At the DFT-PBEsol level, Ni2Mo3O8 (P63mc) (-1% uniaxial strain along [0001]) (remark: doubtful: a label or description may not fit the structure that was computed) shows a magnetic moment of 0.30 μB per atom.
At the vdW-DF level, Mg5Hg2Se3Te4 (R3m) shows a theoretical band gap of 0.77 eV.
At the DFT-PBEsol level, CoRh6Ag (P4/mmm) (remark: not the ground state) shows a formation energy of 0.17 eV per atom.
At the OFR2 level, YSnGe (P63/mmc) (remark: doubtful: it includes the strain energy of another functional's geometry) shows a formation energy of -0.38 eV per atom.
According to DFT-PBEsol, PdTa2Ge2 (No. 12) has a density of states within about 0.2 eV of the Fermi level of 0.243 states/eV per atom.
At the DFT-PBEsol level, In4AlP3Bi2 (No. 119) shows an elastic constant C44 of 29.13 GPa, a Poisson's ratio (Hill average) of 0.311, a longitudinal speed of sound in a polycrystal of 3.810 km/s, a transverse speed of sound in a polycrystal of 1.995 km/s and an elastic Debye temperature of 216.6 K.
Experimentally, BeSiN2 (Pna21) has a volume of 8.36 Å³/atom (diffraction). At the DFT-r2SCAN level, beryllium silicon nitride (No. 31) shows a volume of 8.5 Å³ per atom.
At the DFT-PBEsol level, ordered In0.75Ga0.25As (No. 139) (at 1 GPa) shows a volume of 21.4 Å³ per atom.
At the DFT-r2SCAN level, Zr2Ti2Fe2As3 (No. 44) shows a formation energy of -0.80 eV per atom.
According to r2SCAN+D3(BJ), CSe2 (P42/mnm) (at 2 GPa) (remark: without LO-TO splitting) has a highest zone-center phonon of 1302 cm⁻¹.
According to DFT-r2SCAN, NaAgBaMnV2O8 (No. 156) (remark: doubtful) has a hole mass (harmonic mean over directions) of 5.311 m_e.
At the AM05 level, ScSn2N3 (No. 164) shows a density of states within about 0.2 eV of the Fermi level of 0.160 states/eV per atom.
According to DFT-r2SCAN, Ti8Fe6IrPt (No. 139) (-2% biaxial strain in the (110) plane) has a density of states within about 0.4 eV of the Fermi level of 0.760 states/eV per atom, an energy relative to the unstrained cell of 12.65 meV/atom and a mean in-plane stress, positive in tension of -7.258 GPa.
According to DFT-r2SCAN, Ti4SnC2Se (No. 187) (at 5 GPa) has a lattice constant a of 3.185 Å, a lattice constant c of 12.56 Å, a density of 6.216 g/cm³, a mean distance to the nearest neighbour of 2.293 Å, a shortest distance from Sn to its first shell of neighbours of 2.923 Å and a longest distance from Sn to its first shell of neighbours of 3.185 Å.
At the DFT-PBEsol level, LaMn2Si2N (Cmmm) (-0.5% uniaxial strain along [100]) shows a magnetic moment of 0.00 μB per atom.
At the DFT-r2SCAN level, copper(I) hydride (No. 225) (remark: doubtful: the k-mesh, or the interpolation on it, may be too coarse) shows an elastic constant C11 of 140.3 GPa, an elastic constant C12 of 148.2 GPa and an elastic constant C44 of 54.74 GPa.